* orthorhombic GeS2 in Fdd2: GAM formation energy -0.34 eV per atom [expt.: GeS2 (P21/c): formation enthalpy = -125 kJ/mol (at 298 K, by fluorine bomb calorimetry)]
* trigonal CdHgZn2Se4 in P3m1: r²SCAN+D3(BJ)+SOC formation energy -0.63 eV per atom
* rhombohedral LaAuO3 in R-3c: DFT (PBEsol) formation energy -1.67 eV per atom
* tetragonal TiPtCu in P4/nmm: PET-MAD-S 1.6 (machine-learned potential) formation energy -0.60 eV per atom
* cubic Na3AuO in Pm-3m: WC formation energy -0.84 eV per atom
* cubic NaLaRuH6 in F-43m: HSE06 hybrid DFT (remark: doubtful: it includes the strain energy of another functional's geometry) formation energy -0.63 eV per atom
* orthorhombic Ti6Mn3TlIn2 in Cmmm: DFT (PBEsol) (remark: doubtful: it relaxed to a cell whose proportions differ from the given one's by over 8%) formation energy -0.24 eV per atom
* tetragonal Ag2CuAl in P4mm: r2SCAN meta-GGA formation energy -0.06 eV per atom
* cubic Hf4Ge3C in Pm-3m: PET-OMAD-S (machine-learned potential) formation energy -0.45 eV per atom
* trigonal Hf4Si2CN in P-3m1: r²SCAN+SOC formation energy -1.02 eV per atom
* cubic PdAl2 in Fm-3m: DFT (PBEsol) formation energy -0.61 eV per atom
* orthorhombic Hf3TiC4 in Pmmm: PET-OMat-S (machine-learned potential) formation energy -0.93 eV per atom
* rhombohedral As2S2Se in R3m: HSE06+D3(BJ) formation energy -0.13 eV per atom
* hexagonal CsCaP in P-62m: HSE06 hybrid DFT (remark: doubtful: it includes the strain energy of another functional's geometry) formation energy -0.17 eV per atom
* rhombohedral CsKSe6At2 in R3: r²SCAN+D3(BJ)-ATM+SOC (remark: doubtful: it includes the strain energy of another functional's geometry) formation energy -0.31 eV per atom
* tetragonal LaPtIrGe2 in I-4m2: BLYP (remark: doubtful: it relaxed to a cell whose proportions differ from the given one's by over 8%) formation energy -0.70 eV per atom